DFT results

Pd₃Si₈Ti₅ in Pm, Au-for-Pd substitution (site 1 of 3), 1 in 6 by DFT-PBEsol => ΔE_sub 1.57 eV
ordered Zr₀.₅Ti₀.₅Si in Pmn2₁, Bi-for-Si substitution (next to 2 Si, 4 Ti and 3 Zr), 1 in 16 by PET-OMAD-S (machine-learned potential) => ΔE_sub 2.90 eV
wurtzite TeZn(10-10) surface, 14.8 Å film by MACE-MPA-0+D3(BJ) (machine-learned potential) => surface energy γ 0.37 J m⁻² [observed: TeZn (F-43m): surface energy = 0.56 J/m² ((110) face, fracture energy, fracture experiments)]
O₃SrZr(100) surface in Pnma, 8.7 Å film by HSE06@PBE (remark: doubtful: a single step from semilocal orbitals may not be sound here) => theoretical band-gap energy 5.28 eV
ordered Ta₀.₄Nb₀.₆N in C2 by DFT-PBE (remark: without LO-TO splitting) => highest optical phonon frequency at Γ 558 cm⁻¹
CsMn₂P₂(101) surface in I4/mmm, 3.7 Å film by DFT (LDA) (remark: doubtful: it includes the strain energy of another functional's geometry) => surface energy γ 1.05 J m⁻²
Mo₃ReS₈ in Pmm2, As-for-S substitution (site 4 of 4), 1 in 16 by PBE+D3(BJ) => ΔE_sub 1.43 eV
wurtzite InAs in P63mc by DFT-PBEsol => cell length a 4.298 angstrom, lattice parameter c 7.064 angstrom, ρ 5.577 g/cc, mean nearest-neighbour (NN) spacing 2.636 angstrom, mean interatomic distance between indium and its 4 nearest neighbouring atoms 2.637 angstrom [observed: a = 4.274 Å (wurtzite); InAs (F-43m): density = 5.66 g/cm³ (300 K)]
IMoP in P6₃mc, isolated sheet, 3 layers by PBE+D3(BJ) => cleavage energy E_cl 1.33 J m⁻²
alpha-GeTe by HSE06@PBE => theoretical widest gap in the density of states around E_F 0.933 eV, theoretical occupied-unoccupied gap 0.933 eV [observed: band gap = 0.6 eV (distorted rock salt)]
3C-CSi in F-43m by DFT-PBE => heat of formation -0.28 eV per atom [observed: formation enthalpy = -62.7 kJ/mol (3C, 298 K)]
As₃Mg₂Sn₂ in R3m by PET-OMAD-S (machine-learned potential) => bulk elastic modulus 45 GPa
LiPSiZr in P4/nmm, Zn-for-Li substitution, 1 in 8 by rev-vdW-DF2 => electronic DOS in a window of about ±0.4 eV centered on the Fermi energy 0.207 states/eV per atom
FePSe₃ in R-3, isolated sheet, 2 layers by PBE+D3(BJ) (remark: doubtful) => mean nearest-neighbour (NN) spacing 2.284 angstrom, thickness d from the bottommost to the topmost atom 8.618 angstrom, average interlayer distance d 5.663 angstrom
EuO, slab model of the (110) surface, about 9 Å thick, with Ce for the outermost Eu by DFT-PBEsol => mean nearest-neighbour (NN) spacing 2.396 angstrom, thickness d from the bottommost to the topmost atom 6.977 angstrom, shortest interatomic distance between a substituted site and the remainder of the film 2.404 angstrom
SSeSn in P-3m1, Bi-for-Se substitution, 1 in 8 by PBE+D3(BJ) => cell length a 3.745 angstrom
BiSb₃Te₆ in Cm, neutral interstitial O, 30-atom cell, from the pure elements by PBE+D3(BJ) (remark: doubtful) => defect formation energy -0.78 eV
O₂Si in P1, Ge-for-Si substitution (site 4 of 4), 1 in 8 by DFT-PBE => cell length a 4.990 angstrom, lattice parameter b 7.209 angstrom, lattice parameter c 7.214 angstrom, mean dopant–neighbour distance over the 4 closest atoms 1.763 angstrom, relative change in mean atomic volume 1.092 %
ordered TiTa₀.₅Nb₀.₅Ru₂ in P4/mmm, Hf-for-Ta substitution, 1 in 4 by DFT-PBEsol => ΔE_sub -0.84 eV
rocksalt AlN(001) surface, 22.2 Å film by HSE06+D3(BJ) => theoretical lowest direct bandgap 4.260 eV [observed: AlN (F-43m): smallest direct gap = 5.93 eV (film, spectroscopic ellipsometry)]
GaSSeTl in P-6m2, Fe-for-Ga substitution, 1 in 8 by rVV10 => cell length a 3.937 angstrom, lattice parameter c 16.14 angstrom, mean dopant–neighbour distance over the 4 closest atoms 2.372 angstrom, relative change in mean atomic volume -0.947 %
FeNiAs4 in R-3m, P substituting for As (4-fold site), 1 in 16 by DFT-PBE => electronic DOS in a window of about ±0.4 eV centered on the Fermi energy 0.571 states/eV per atom
CN₃Nb₄ in Pm-3m by DFT-PBE => cell volume per atom 11.0 Å³/atom
calcite-type BGaO₃ in R-3c, N-for-O substitution, 4.17% N by DFT-PBE => cell length a 4.642 angstrom, lattice parameter c 14.44 angstrom, mean separation between the doped site and its nearest neighbour (NN) 1.463 angstrom, relative change in mean atomic volume 0.516 %
Ga₂Li₃(11-20) surface in R-3m, 8.7 Å film by DFT-PBEsol => vacuum work function 3.81 eV
InLiS₂ in R3m by PBE+D3 => hole effective mass m_h* harmonically averaged over directions 0.799 m_e
Cl₃Cs₂F₃Si in Fmm2 by AM05 (remark: doubtful: it includes the strain energy of another functional's geometry) => heat of formation -2.34 eV per atom
ordered Sc₀.₅Al₀.₅N(110) surface in P4/mmm, 19.3 Å film by DFT (LDA) (remark: doubtful: it includes the strain energy of another functional's geometry) => surface energy γ 1.30 J m⁻²
W3MoSi8 in Immm, (010) surface, 11.8 Å film by DFT-r2SCAN => vacuum work function 4.61 eV
ordered GeS₀.₅Se₀.₅ in Pmc2₁ by GLLB-SC => theoretical lowest direct bandgap 1.823 eV [observed: GeS0.5Se0.5 (alloy, Pnma): smallest direct gap = 1.38 eV (polarised absorption and photoreflectance)]
AuIn2, (111) film, about 11 Å thick by DFT (LDA) => vacuum work function 4.38 eV
Ti8C5 in R-3m, neutral Ti vacancy (3-fold site), 26-atom cell, Ti-rich by DFT-PBEsol => defect formation energy 4.89 eV